Computed values

Compound, Space group, Case, experiment, Functional, Remark, Volume [Å³/atom]
GaAl3N2As2, Cm, -, -, r2SCAN, -, 15.7
cubic lanthanum titanium trioxide, "Pm-3m, no. 221", -, volume = 12.05 Å³/atom (diffraction), SevenNet-0 (machine-learned potential), -, 12.4
IrRhZnGa, F-43m, -, -, r2SCAN, -, 13.6
FePtCu₂, "I-4m2, no. 119", -, -, EAM (force field), -, 11.9
SiGe₇, "P-4m2, no. 115", -, -, AM05, -, 22.7
Hf3TaC4, Pm-3m, -, -, PET-MAD-S 1.6 (machine-learned potential), -, 12.1
Ba₂Mg₄Cu₂ZnCd, "P4mm, no. 99", -, -, r²SCAN+rVV10, -, 25.3
Sc2GeO4, Fd-3m, at 8 GPa, -, r2SCAN, -, 12.5
K₄Au₂PBi, "Amm2, no. 38", -1% [100] uniaxial strain, -, HSE06, -, 32.7
SrPb₄Se₄S, "Immm, no. 71", -, -, PET-MAD-S 1.6 (machine-learned potential), -, 29.2
MgHg₄S₂Se₃, "R3m, no. 160", -0.75% equibiaxial strain in (0001), -, BEEF-vdW, -, 29.0
UNiC2, P4/nmm, -, -, PBEsol, -, 10.8
RhSn₂, "I4/mcm, no. 140", +2% equibiaxial strain in (001), unstrained RhSn2 (I4/mcm): volume = 19.25 Å³/atom (diffraction), MACE-MPA-0 (machine-learned potential), -, 20.7
FeB (iron monoboride), "P-6m2, no. 187", -0.75% [1-100] uniaxial strain, "unstrained FeB (Pnma): volume = 8.23 Å³/atom (300 K, diffraction)", HSE12s, -, 7.7
Hg₃Cd₂S₅, "R3m, no. 160", -, -, r2SCAN, -, 25.9
In₆AsS₄, "Cmcm, no. 63", -, -, r2SCAN, doubtful: it relaxed to a cell whose proportions differ from the given one's by over 8%, 27.1
Na₃ClI₂, "Imm2, no. 44", -, -, PBEsol, -, 38.4
K3SeF, Pm-3m, -, -, PBEsol, -, 26.1
V₁₀NbW, "C2/m, no. 12", C2/m-ordered, -, PBEsol, -, 13.6
NbWSn2Te8, Pmm2, -, -, rev-vdW-DF2, -, 28.3
2H-barium nickelate, -, +1% equibiaxial strain in (11-20), unstrained BaNiO3 (P63/mmc): volume = 13.20 Å³/atom (diffraction), r2SCAN, -, 13.4
AuCd₄, "I4/m, no. 87", -, -, BEEF-vdW, -, 22.2
MoRu6Co3, P3m1, +1% biaxial strain in the (10-10) plane, -, r2SCAN, -, 13.2
CaPb₂O₅, "C2/c, no. 15", -, -, PBEsol, -, 15.4